DFT results

hybrid DFT (HSE06) predicts that Nb2MoAu2 (I4/mmm) has a frequency of the lowest Γ-point optical mode (negative values denote imaginary frequencies) of 101.5 cm^-1.
SevenNet-0 (machine-learned potential) predicts that CoNi3Ge2Si2 (Amm2) has an atomic volume of 12.4 A^3/atom.
DFT (PBEsol) gives a 2D form of ordered NaBr0.5I0.5 (using the Ag2BrI cell parameters) (remark: doubtful) an electron affinity (EA) of 2.81 eV.
DFT (r2SCAN) predicts that Ge3AsO4F3 (R3) (at 8 GPa) has a directional harmonic mean hole mass ⟨1/mh*⟩⁻¹ of 2.679 mₑ.
DFT (r2SCAN) gives Sr2C3 (Pnnm) a ΔHf of -0.23 eV per atom.
DFT (PBEsol) predicts that BaSrCuAsO (Cm) has an isotropic aggregate VS of 2.386 km/s and a ΘD (elastic) of 281.0 K.
BEEF-vdW gives K2TiBr4I2 (C2/m) a ΔHf of -1.53 eV per atom.
PET-OMAD-S (machine-learned potential) predicts that B2In3N4P (I-4m2) has a frequency of the lowest Γ-point optical mode (negative values denote imaginary frequencies) of -301.8 cm^-1.
When unstrained AgGaS2 (I-42d) is measured, the volume is 21.15 Å³/atom (diffraction). DFT (r2SCAN) predicts that AgGaS2 (P3m1) (ε_[11-20] = +3%, uniaxial) has an atomic volume of 19.1 A^3/atom.
MACE-MPA-0 (machine-learned potential) predicts that Ir3Si2 (P-3m1) (+1% equibiaxial strain in (0001)) has an E_strained − E_unstrained of 2.909 meV/atom and an average in-plane stress (tensile positive) of 3.226 GPa.
sX-LDA predicts that Sr2Cr2O5 (Pmmm) has a magnetic moment of 0.67 μB per atom.
MACE-MPA-0 (machine-learned potential) gives HfWNbC3 (P3m1) a single-crystal elastic constant C44 of 207.2 GPa, a Voigt-Reuss-Hill Poisson ratio ν_VRH of 0.281, a polycrystalline P-wave velocity of 6.847 km/s, an isotropic aggregate VS of 3.782 km/s and a ΘD (elastic) of 558.5 K.
PET-OMat-S (machine-learned potential) gives Ta2Ni5Pd5 (Pmmm) (-3% uniaxial strain along [010], other dimensions held) an E_strained − E_unstrained of 11.00 meV/atom and a stress along the uniaxial loading direction (positive for tension) of -8.785 GPa.
When AlSb (F-43m) is measured, the band gap is 1.6 eV. DFT (PBEsol) gives AlSb (P63/mmc) a calculated electronic band gap of 0.00 eV.
hybrid DFT (HSE06) gives CsCdInCl6 (P312) a calculated lowest direct band-gap energy E_dir of 5.133 eV.
DFT (PBEsol) predicts that CaB2S4 (I4/m) has an atomic volume of 17.9 A^3/atom.
DFT (PBEsol) predicts that V9Ir (C2/m) has a ΔHf of -0.23 eV per atom.
SG4 predicts that Pb3HgSSe3 (Cm) has an electron effective mass of 0.32 mₑ.
PET-OMat-S (machine-learned potential) predicts that PbSi8C (R3m) has a bulk modulus B0 of 75 GPa.
hybrid DFT (HSE06) gives BeHgGe2P4 (Ama2) a calculated electronic band gap of 0.62 eV.
DFT (r2SCAN) gives Sr2ZrTaO6 (Fm-3m) an a-axis length of 8.179 Å, a density of 6.598 g/cm3, a nearest-neighbor distance averaged over all atoms of 2.187 Å, a minimum distance from Ta to its nearest neighbors of 2.000 Å and a longest Ta bond length in the first coordination shell of 2.000 Å.
hybrid DFT (HSE06) gives Na2IrF6 (P-31m) (-0.5% biaxial strain in the (0001) plane) a calculated electronic band gap of 2.07 eV.
GW (G0W0 from PBEsol) predicts that Ba2La2O5 (P21/c) (remark: doubtful: the step to a band edge, which was taken from another method's bands, may not hold here) has a calculated lowest direct band-gap energy E_dir of 5.512 eV.
r2SCAN+D4 gives Sb4TeSe3Br4 (P3m1) a ΔHf of -0.53 eV per atom.
DFT (PBEsol) predicts that In3GaAs3Sb (Amm2) has a calculated electronic band gap of 0.00 eV.
PET-OMat-S (machine-learned potential) gives C10H6S2 (P-1) (remark: doubtful: it includes the strain energy of another functional's geometry) a ΔHf of 0.01 eV per atom.
DFT (r2SCAN) predicts that RhIn2 (Fm-3m) has an atomic volume of 21.0 A^3/atom.
EAM (force field) gives Co3PtNi2 (P2/m) (ε_[010] = +1.5%, uniaxial) an atomic volume of 11.5 A^3/atom.
PET-OMat-S (machine-learned potential) gives Ta2N (P-31m) (-0.75% equibiaxial strain in (0001)) an E_strained − E_unstrained of 2.030 meV/atom and an average in-plane stress (tensile positive) of -3.253 GPa.
DFT (PBEsol) gives Nb7Mn (I4/mmm) a frequency of the lowest Γ-point optical mode (negative values denote imaginary frequencies) of 116.5 cm^-1.
MACE-MPA-0 (machine-learned potential) predicts that YWAs3 (P21/m) (-1% equibiaxial strain in (001)) has an E_strained − E_unstrained of 0.499 meV/atom and an average in-plane stress (tensile positive) of -0.254 GPa.
G0W0+BSE gives K2ZrTiO6 (Cm) (-0.8% uniaxial strain along [100]) a binding energy of the lowest Q = 0 exciton of 1.016 eV, a lowest bright exciton energy of 3.598 eV and a n(589 nm) with excitonic effects of 2.020.